Cl in Cmce, at 4 GPa
functional: r2SCAN+D3(BJ)
remark: without LO-TO splitting
highest phonon wavenumber at q = 0 (without LO–TO splitting): 489 1/cm
observed: Cl (Cmce) at ambient pressure: highest zone-centre phonon 539 cm⁻¹ (Raman spectroscopy)

Bi$_{2}$Se$_{2}$Te in Immm, no. 71
functional: vdW-DF-C09
remark: doubtful: it relaxed to a cell whose proportions differ from the given one's by over 8%
calculated band gap: 0.00 eV
observed: Bi2Se2Te (alloy, R-3m): band gap 0.25 eV (ARPES at 10-80 K)

Zn$_{2}$MgLa in Amm2, no. 38
functional: MACE-MPA-0 (machine-learned potential)
remark: doubtful: it relaxed to a cell whose proportions differ from the given one's by over 8%
ΔH$_{f}$: -0.21 eV/atom

zinc-blende beryllium sulfide, +2% isotropic strain within the (110) plane
functional: PET-OMat-S (machine-learned potential)
volume: 15.0 Å³ per atom

ferroelectric lithium tantalate, under an applied pressure of 10 GPa
functional: PET-OMat-S (machine-learned potential)
volume: 10.1 Å³ per atom
observed: LiTaO3 (R3c) at ambient pressure: volume 10.56 Å³/atom (diffraction)

PbK$_{2}$Se$_{2}$O$_{8}$ in R$\bar{3}$m, no. 166
functional: MACE-MPA-0 (machine-learned potential)
volume: 16.4 Å³ per atom

Sn2Pb3S3Se2 in R-3m
functional: HSE
volume: 26.9 Å³ per atom

YAgTe$_{2}$ in R3m, no. 160
functional: GGA-PBEsol
ΔH$_{f}$: -0.65 eV/atom

VFe4AlSn2 in R-3m
functional: GGA-PBEsol
B$_{0}$: 207 GPa

ordered Ga$_{0.4}$Al$_{0.6}$P in R3m, no. 160, under an applied pressure of 4 GPa
functional: r²SCAN
unit-cell edge length a: 3.814 Å
cell parameter along the c axis: 46.71 Å
crystallographic density D$_{x}$: 3.176 g/cm3
⟨d$_{NN}$⟩: 2.334 Å

HfCa$_{6}$O$_{8}$ in Fm$\bar{3}$m, no. 225
functional: GGA-PBEsol
lowest Γ-point phonon frequency excluding acoustic modes (imaginary reported as negative): 117.6 1/cm
mean phonon thermal conductivity κ$_{ph}$ at a temperature of 300 K: 6.905 W/m·K
average lattice thermal conductivity of the isotopically pure crystal at 300 K: 6.955 W/m·K

AgBaGe in P4/nmm, no. 129
functional: SOGGA
density of states within about 0.2 eV of the Fermi energy: 0.707 states/eV per atom

Sn$_{2}$CdPbSe$_{4}$ in Pmmm, no. 47
functional: r²SCAN
ΔH$_{f}$: -0.53 eV/atom

AuTa in P4/nmm, no. 129
functional: r²SCAN
crystallographic density D$_{x}$: 17.87 g/cm3
⟨d$_{NN}$⟩: 2.828 Å
unit-cell edge length a: 3.418 Å
cell parameter along the c axis: 6.012 Å
average of the 14 shortest interatomic distances from the Ta site: 3.036 Å

WMo$_{2}$Si$_{6}$ in C222, no. 21
functional: rev-vdW-DF2
remark: doubtful: it includes the strain energy of another functional's geometry
ΔH$_{f}$: -0.31 eV/atom

lithium iodide in P$\bar{3}$m1, no. 164, uniaxially strained by +1% along [1$\bar{1}$00], zero transverse strain
functional: HSE06+D3
calculated band gap: 5.19 eV
observed: unstrained LiI (Fm-3m): band gap 5.9 eV